Computed values

Crystal & Symmetry & measured & Theory & Bulk modulus K [GPa] \\
\hline
delafossite CuAlO2 & R-3m & bulk modulus = 200 GPa (high-pressure X-ray diffraction) & SevenNet-l3i5 (machine-learned potential) & 172 \\